Simulation summary

According to PBEsol, NaBiS2 (R-3m) (-1.6% biaxial strain in the (0001) plane) (remark: without LO-TO splitting) has a maximum zone-center phonon frequency (no LO-TO splitting) of 260 1/cm.
At the MACE-MPA-0 (machine-learned potential) level, KMoAl2F6 (Fm-3m) (remark: without LO-TO splitting) shows a maximum zone-center phonon frequency (no LO-TO splitting) of 514 1/cm.
According to Tersoff (force field), hexagonal-diamond germanium (remark: without LO-TO splitting) has a maximum zone-center phonon frequency (no LO-TO splitting) of 330 1/cm. In experiments on it, the highest zone-centre phonon is 299 cm⁻¹ (4-layer polytype, powder, Raman).
At the PBEsol level, ScInAl2O6 (P-3m1) (P = 6 GPa) (remark: without LO-TO splitting) shows a maximum zone-center phonon frequency (no LO-TO splitting) of 807 1/cm.
According to rev-vdW-DF2, Tl2Te5 (I4/m) (remark: without LO-TO splitting) has a maximum zone-center phonon frequency (no LO-TO splitting) of 144 1/cm.
At the PET-OMat-S (machine-learned potential) level, VPdTe2S2 (P2/m) (remark: without LO-TO splitting) shows a maximum zone-center phonon frequency (no LO-TO splitting) of 311 1/cm.
At the PET-OMAD-S+D3(BJ) (machine-learned potential) level, CdHgBr2I2 (P-4m2) (remark: without LO-TO splitting) shows a maximum zone-center phonon frequency (no LO-TO splitting) of 175 1/cm.
At the PBE level, ordered NaCl0.5Br0.5 (R-3m) (biaxially strained by -1% in the (10-10) plane) (remark: without LO-TO splitting) shows a maximum zone-center phonon frequency (no LO-TO splitting) of 199 1/cm.